First-principles data

| formula | space group | method | remark | net magnetic moment μ [Bohr magnetons per atom] | lab value |
|---|---|---|---|---|---|
| K2NaAlH6 | Fm-3m, cubic | DFT-r2SCAN | - | 0.00 | - |
| NaMgMn2Se4 | I-4, tetragonal | DFT-r2SCAN | - | 1.12 | - |
| Li2RhPb | R-3m, rhombohedral | DFT-r2SCAN | - | 0.00 | - |
| MnOF3 | P42/mnm, tetragonal | r²SCAN+rVV10 | the magnetic order is undecided | 0.40 | - |
| plutonium hexaboride (PuB6) | Pm-3m, cubic | DFT-r2SCAN | - | 0.00 | - |
| In2SiTe5 | Imm2, orthorhombic | DFT-r2SCAN | - | 0.00 | - |
| CuGaO3 | R-3, rhombohedral | r²SCAN+rVV10 | - | 0.00 | - |
| Y3Mn3Ga2Al | P-62m, hexagonal | DFT-r2SCAN | the magnetic order is undecided | 0.51 | - |
| zirconium nitride fluoride (ZrNF) | P21/c, monoclinic | DFT-r2SCAN | - | 0.00 | - |
| BaAgSb | P4/nmm | r²SCAN+rVV10 | - | 0.00 | - |
| KBa3GeCl3 | Pm-3m, cubic | HSEsol | - | 0.00 | - |
| CH3SeCl3 | C2/m, monoclinic | r²SCAN+D4 | - | 0.00 | - |
| LiCuAl2Se4 | I-4, tetragonal | r²SCANh | - | 0.00 | - |
| LiScFe2Ge2 | Pmn21, orthorhombic | DFT-r2SCAN | - | 0.00 | - |
| RbKO | Pnma | r²SCAN+rVV10 | - | 0.00 | - |
| BaNiC2 | P4/nmm, tetragonal | DFT-r2SCAN | - | 0.00 | - |
| HfNi6Si | P4/mmm, tetragonal | DFT-r2SCAN | - | 0.00 | - |
| Li2CuMn3O8 | C2/m, monoclinic | DFT-PBE | - | 0.00 | - |
| Na4ZnAs2 | R-3m | r²SCAN+rVV10 | - | 0.00 | - |
| BeCr12GeO21 | R3 | r²SCAN+U | the magnetic order is undecided | 0.26 | - |
| Mn2FeGa | Cmcm, orthorhombic | DFT-r2SCAN | the magnetic order is undecided | 2.23 | Mn2FeGa (tetragonal Heusler (D0_22-type), I4/mmm): saturation moment per atom 0.1775 μB (5 K, magnetometry) |
| iron(III) oxide (Fe2O3) | C2/c, monoclinic | r²SCAN+U+rVV10 | - | 0.00 | Fe2O3 (γ, spinel, Fd-3m): saturation moment per atom 0.46 μB |
| chromium dioxide (CrO2) | Cmcm, orthorhombic | r²SCAN+U | - | 0.00 | CrO2 (P42/mnm): saturation moment per atom 0.69 μB (0 K) |
| Mn3O4F | Cmcm | r²SCAN+U | - | 0.00 | - |
| Li2SiN2 | Ibam, orthorhombic | DFT-HSE06 | - | 0.00 | - |
| Hg3GeO2F6 | P-3m1, trigonal | r²SCAN+rVV10 | - | 0.00 | - |
| LaPtB | I41md, tetragonal | DFT-r2SCAN | - | 0.00 | - |
| bismuth(III) oxide (Bi2O3) | Pnma, orthorhombic | r²SCAN+rVV10 | - | 0.00 | - |
| Sm2(OH)3F3 | Pm, monoclinic | vdW-DF-cx | 4f moments left out | 0.00 | - |
| Sr2ScOsO6 | Cmc21, orthorhombic | DFT-r2SCAN | - | 0.00 | - |
| Tl2PrAg3Te4 | Pnma, orthorhombic | r²SCAN+rVV10 | 4f moments left out | 0.00 | - |
| Sm3AgC | Pm-3m, cubic | DFT-r2SCAN | 4f moments left out; the magnetic order is undecided | 0.16 | - |